- AgPd₅Si (P4/mmm, no. 123): r2SCAN average volume per atom 15.4 A^3/atom
- barium stannate (R3̄c, no. 167): PBEsol average volume per atom 14.0 A^3/atom [measured: BaSnO3 (Pm-3m): volume 13.87 Å³/atom (diffraction)]
- CaSr₂BaO₄ (Cmmm, no. 65): MS2 average volume per atom 17.3 A^3/atom
- Pd₂Ti₂La (Fmmm, no. 69): HSE06 average volume per atom 20.7 A^3/atom
- CsGaTe2 (P42/m): vdW-DF3-opt2 average volume per atom 51.9 A^3/atom [measured: CsGaTe2 (C2/c): volume 38.40 Å³/atom (diffraction)]
- Ga₄AuAg (P4/mmm, no. 123): r2SCAN average volume per atom 19.1 A^3/atom
- Cd3MgSTe3 (R3m): PET-OMAD-S (machine-learned potential) average volume per atom 31.4 A^3/atom
- HfSSe (P3̄m1, no. 164): vdW-DF3-opt2 average volume per atom 23.4 A^3/atom
- A15 AuTa₃, +0.5% equibiaxial strain in (001): HSE06 average volume per atom 17.8 A^3/atom [measured: unstrained AuTa3 (Pm-3n): volume 17.78 Å³/atom (diffraction)]
- CsCl-type MnNi, under uniaxial strain of +0.8% in the [110] direction: PBEsol average volume per atom 11.8 A^3/atom [measured: unstrained MnNi (Pm-3m): volume 13.23 Å³/atom (diffraction)]
- nickel monoboride (Cmcm, no. 63), under uniaxial strain of -1.5% in the [010] direction: TM average volume per atom 7.8 A^3/atom [measured: unstrained NiB (Cmcm): volume 8.02 Å³/atom (diffraction)]
- Bi₂Pd₈PtNi (C2/m, no. 12), at a pressure of 1.5 GPa: PET-MAD-S 1.6 (machine-learned potential) average volume per atom 16.0 A^3/atom